GeSc2SeTe3 (010) in Imm2, orthorhombic, film 5.8 angstroms in thickness; HSE06; electron affinity: 3.8 eV
ordered Sb2Se1.5Te1.5 (010) in C2/m, monoclinic, film 8.3 angstroms in thickness; PBE; electron affinity: 4.1 eV
SiO2 (silicon dioxide), slab cut parallel to the (001) plane, approx. thickness 7 Å, S instead of the outermost O; r²SCAN+rVV10; electron affinity: 4.1 eV
NbN (niobium mononitride) in I41md, tetragonal, (110) facet, film 5.1 angstroms in thickness; TPSS; electron affinity: 2.7 eV
ordered W0.5Mo0.5Se2 in C2/m, monoclinic, two-dimensional (2D) nanosheet, 3-layer; r²SCAN+rVV10; electron affinity: 4.0 eV
Cs2SnCl6 (cesium hexachlorostannate(IV)) in Fm-3m, cubic, (111) facet, film 11.5 angstroms in thickness; HSEsol; electron affinity: 3.7 eV
SnGe2SeTe2 (11-20) in P3m1, trigonal, film 4.2 angstroms in thickness; PBE; electron affinity: 3.9 eV
ordered MgCl0.5Br1.5 in P2/m, monoclinic, two-dimensional (2D) nanosheet, 1-layer slab; PBE+D3; electron affinity: 2.3 eV
Al4PAs2Sb in Cm, (010) surface, 4.1 Å film; HSE06; electron affinity: 3.5 eV
CdBr2, sheet; r²SCAN; electron affinity: 3.7 eV
beta-gallia (100) in C2/m, monoclinic, film 12.1 angstroms in thickness; rSCAN; electron affinity: 4.9 eV [experimental value: electron affinity = 4 eV (single crystal, (100) face, photoemission spectroscopy)]
GeSb2Te4 (GST124), two-dimensional (2D) nanosheet; PBEsol (remark: doubtful); electron affinity: 4.9 eV
Si3CGe2 (100) in I-4m2, tetragonal, film 3.6 angstroms in thickness; PBEsol; electron affinity: 4.2 eV
Zr2HfSe6 in R-3, rhombohedral, two-dimensional (2D) nanosheet, 4-layer; PBE; electron affinity: 5.2 eV
MoS2 (molybdenum(IV) sulfide), neutral V_Mo in a sheet, +1.5% in-plane biaxial strain, 36-atom supercell; HSE06@PBE; electron affinity: 5.3 eV
AlGaNAs (11-20) in P3m1, trigonal, film 5.4 angstroms in thickness; PBEsol; electron affinity: 4.6 eV
ordered RbBr0.5I0.5 (110) in P4/mmm, tetragonal, film 17.7 angstroms in thickness; PBEsol; electron affinity: 1.7 eV
ZrSiO4 (zirconium orthosilicate), slab cut parallel to the (110) plane, approx. thickness 9 Å, S instead of the outermost O; PBEsol; electron affinity: 4.4 eV
LiTaO3 (lithium tantalate) in Cmcm, orthorhombic, (100) facet, film 9.9 angstroms in thickness; PBEsol; electron affinity: 4.3 eV
PbSe (lead(II) selenide), slab cut parallel to the (001) plane, approx. thickness 9 Å, Mg instead of the outermost Pb; HSE06@PBE; electron affinity: 4.4 eV
B3AlP2As2 (010) in Cm, monoclinic, film 6.8 angstroms in thickness; PBEsol; electron affinity: 4.9 eV
HfSiO4 in Cmmm, (010) surface, 9.8 Å film; PBEsol; electron affinity: 5.8 eV
SbBiSeTe2 in R3m, sheet, 3 layers; r²SCAN+D3(BJ) (remark: doubtful); electron affinity: 4.4 eV
ordered Ga0.2Al0.8Sb (100) in Imm2, orthorhombic, film 8.7 angstroms in thickness; HSE06; electron affinity: 3.9 eV